First-principles data

formula	symmetry	system	method	result	lab value
CaPd2B2C	I4/mmm	-	GGA-PBEsol	mean atomic volume 12.5 Å3/atom	-
rhombohedral KO$_2$Tl	#166	-	r²SCAN	orientation-averaged dn/dp -5.03 10⁻³ per GPa; max. stress optical coefficient (SOC) 28.55 per TPa; maximum acousto-optic figure of merit M$_2$ for longitudinal waves 19 10⁻¹⁵ s³/kg	-
orthorhombic CsO$_6$VW	#46	-	r²SCAN	mean atomic volume 14.8 Å3/atom	-
L12 InMg$_3$	#221	-	r²SCAN	net magnetic moment μ 0.00 Bohr magnetons per atom	-
hexagonal Ag$_3$Sr$_7$	#186	-	PBEsol, quasi-harmonic to first order	mean linear thermal expansivity at 300 K calculated with the PBEsol functional 19.8 ×10⁻⁶ K⁻¹; GGA-PBEsol mean Grüneisen coefficient at 300 K 1.10; thermal pressure coefficient αK_T at 300 K (PBEsol) 1.19 MPa/K	-
SrCd2P2	P-3m1	-	r²SCAN	net magnetic moment μ 0.00 Bohr magnetons per atom	-
hexagonal Cr$_2$N$_3$Nb	#187	-	HSE	calculated lowest direct bandgap 0.39 eV	-
tetragonal AgBr$_4$Ga	#88	-	r²SCAN+rVV10	mean atomic volume 30.3 Å3/atom	-
tetragonal KLi$_2$Pd$_2$	#129	-	r²SCAN, for the best-conducting or the mean polarisation	ħω_p of the lowest plasmon (most conductive polarisation or polarisation average) 6.63 eV	-
CuAsP	P21/c	-	HSE	calculated E$_g$ 1.28 eV	-
SiSe2	P21/c	-	r²SCAN+rVV10	net magnetic moment μ 0.00 Bohr magnetons per atom	-
orthorhombic KNbO$_6$W	#46	-	r²SCAN	calculated E$_g$ 3.68 eV	-
rhombohedral Sb$_2$Se$_2$Te	#166	-	r²SCAN+D4	theoretical density 6.02 g/cm^3; energy above the lowest-energy combination of other phases 50 meV/atom	-
YCuS2	P212121	-	r²SCAN	mean atomic volume 20.0 Å3/atom	YCuS2 (Pnma): volume = 21.06 Å³/atom (diffraction)
CV$_2$Zn MAX phase	-	-	GGA-PBEsol	ρ(300 K) for 8 nm × 8 nm wire 72.3 μΩ cm	-
BaCu	P63/mmc	compare: elements	RPBE	volume V from the Hammer–Hansen–Nørskov functional (RPBE) 38.28 Å3/atom; RPBE enthalpy of formation ΔH$_f$ at 0 K -0.097 eV atom⁻¹	-
half-Heusler NiSbTi	-	-	r²SCAN, for the best-conducting or the mean polarisation	ħω_p of the lowest plasmon (most conductive polarisation or polarisation average) 15.93 eV	-
orthorhombic MgSSe	#31	-	HSE	calculated E$_g$ 2.18 eV	-
monoclinic AlLiS$_6$Si$_2$	#9	temperature: 300	Boltzmann equation in PET-MAD, on a structure that the potential relaxed and DFT didn't	ratio of coherences' conductivity κ$_C$ to total lattice thermal conductivity at 300 K (Boltzmann equation, machine-learned force field) 22 %; relative contribution of four-phonon processes to the scattering of heat-carrying modes at 300 K, from the Boltzmann transport equation with a machine-learned potential 27 %; phonon mean free path at which the normalized cumulative κ$_L$ reaches 0.5 (BTE with an MLFF, T = 300 K) 14.4 nm	-
GeBrF	Pna21	-	r²SCAN+rVV10	ω$_{max}$(Γ) without LO-TO splitting 434 cm⁻¹; wavenumber of the most intense Raman band in the 120–400 cm⁻¹ region 200 cm⁻¹; scattering efficiency S of the strongest band at Raman shifts from 120 to 400 cm⁻¹ 1115.7 10⁻⁹ per cm and steradian; differential Raman cross-section per unit volume summed over all non-LO lines between 120 and 400 cm⁻¹ 1637.2 10⁻⁹ per cm and steradian; peak area of the strongest Raman mode in the 120–400 cm⁻¹ region normalized to the area of the entire spectrum 39 %	-
cubic CsO$_3$Pa	#221	-	DD-r²SCANH with spin-orbit coupling	calculated E$_g$ 4.77 eV	-
CsCl-type silver chloride	-	-	r²SCAN	net magnetic moment μ 0.00 Bohr magnetons per atom	-
rhombohedral Au$_3$Cs$_2$P$_2$Rb	#166	-	HSE06 with spin-orbit coupling	calculated E$_g$ 1.78 eV	-
hexagonal BeHfSi	#194	-	GGA-PBEsol	phonon-limited resistivity along the most conductive direction at 300 K 12.50 μΩ cm; ratio of the resistivity along the least conductive direction to that along the most conductive 1.11; resistivity due to phonon scattering at 77 K, calculated with Ziman's formula 1.54 μΩ cm; phonon-limited (1/ρ)(dρ/dT) at T = 300 K 0.42 % per K; Drude relaxation time at 300 K 45.7 fs; PBEsol plasma energy 2.83 eV	-
Y5In2As	Ama2	-	r²SCAN	transport spin polarization (negative if minority spins dominate) 0.0 %; lowest Drude plasma frequency in any crystal direction 0.82 eV; maximum plasma frequency over all directions 0.95 eV; electron mean free path–resistivity product λρ_0 100.1 10⁻¹⁶ Ω m²; best-axis ρλ product 89.8 10⁻¹⁶ Ω m²; resistivity times electron mean free path along the axis where the product is largest 109.9 10⁻¹⁶ Ω m²	-
rhombohedral La$_2$CH	#166	-	r²SCAN with the coupling to phonons	linear specific heat coefficient at the r2SCAN level 6.37 mJ/(mol K²)	-
Mg2CdIn	P4/mmm	-	r²SCAN	bulk resistivity at room temperature 5.7 μΩ cm	-
tetragonal H$_2$TcTi$_2$	#139	-	r²SCAN	electrical resistivity due to phonon scattering at 300 K in the direction of highest conductivity, calculated with r²SCAN 14.09 μΩ cm; resistivity anisotropy ρ$_{max}$/ρ$_{min}$ (r2SCAN) 1.1; electrical resistivity due to phonon scattering at 77 K, calculated with Ziman's formula and the r2SCAN functional 1.50 μΩ cm; phonon-limited temperature coefficient of resistivity α (r2SCAN, 300 K) 0.413 % per K; r2SCAN Drude scattering time τ at 300 K 16.8 fs; Drude plasma frequency calculated with r2SCAN 4.41 eV	-
tetragonal Cu$_2$O$_2$Sr	#141	temperature: 300, bands: hse06, carriers: holes, doping: 19	strained cells' stresses (r²SCAN)	longitudinal modulus used as AMSET input 129 GPa	-
marcasite FeS2	Pnnm	temperature: 300, grain: 50	Boltzmann equation in PET-MAD (on a structure that the potential relaxed and DFT didn't)	Tr(κ$_L$)/3 at 300 K (BTE, ML interatomic potential) 49.00 W/m-K; MLIP-BTE lattice thermal conductivity κ$_L$ in the best-conducting direction at 300 K 62.90 W/m-K; min. principal κ$_L$ (300 K, BTE, MLIP) 40.3 W/m-K; κ$_L$ anisotropy (max/min) at 300 K from the phonon BTE with an ML potential 1.56; average lattice thermal conductivity without isotope scattering at 300 K from the Boltzmann transport equation with a machine-learned interatomic potential 52.60 W/m-K; average phonon linewidth-to-frequency ratio at 300 K from the Boltzmann transport equation with a machine-learned interatomic potential 0.2 %	FeS2 (Pa-3): thermal conductivity = 38 W/(m K) (273 K)
orthorhombic Mo$_3$Sn$_4$Y$_2$	#71	-	r²SCAN	formation energy from the elements -0.39 eV atom⁻¹	-
rhombohedral magnesium indium selenide	#166	-	derived from a calculation of effective masses (r²SCAN on HSE06+D3's structure, without spin-orbit coupling)	r2SCAN mean in-plane electron effective mass m$_e$* 0.14 m₀	-